Simulation summary

crystal; symmetry; system; method; theoretical band gap E_g [eV]; experimental value
Sn2TaV; I4mm; at 3 GPa; DFT-PBEsol; 0.00; -
Ba3N2OZn; P4/mmm; -; hybrid DFT (HSE06); 1.31; -
Cs2F6InNa; Fm-3m; -; hybrid DFT (HSE06); 7.76; -
CoCuW2; Pmm2; on the lattice of W2CoPt; r2SCAN+rVV10; 0.00; -
ordered Mg0.5Zn0.5O; R3m; at 4 GPa; ωB97X; 8.49; Mg0.5Zn0.5O (alloy): band gap 4.5 eV (film)
BaGaIrNi; R3m; -; DFT (r2SCAN); 0.00; -
B6TaW2; R-3m; -1.5% uniaxial strain along [11-20]; HISS; 0.00; -
Au2CuIn2Sn; R3m; -; hybrid DFT (HSE06); 0.00; -
CGe2Si6Sn; Cm; -; hybrid DFT (HSE06); 0.87; -
GeSe; R-3m; +2.4% shear strain between [1-100] and [11-20]; rVV10; 0.00; unstrained GeSe (orthorhombic distorted rocksalt, Pnma): band gap 1.1 eV
GeLa2Zn3; Pmm2; -; DFT (LDA); 0.00; -
B2BaCaO6Sr; Cm; -; hybrid DFT (HSE06); 5.63; -
GeHf; Fm-3m; -; MS2; 0.00; GeHf (Pnma): band gap 0 eV (metallic, no gap)
Ca3Nb2O8; C2/m; -; DFT (r2SCAN); 4.84; -
beta-Mg2Si; -; -1% biaxial strain in the (111) plane; r2SCAN0; 1.29; unstrained Mg2Si (antifluorite, Fm-3m): band gap 0.77 eV (0 K)
C2Sc3Te2Y; P3m1; -; hybrid DFT (HSE06); 0.00; -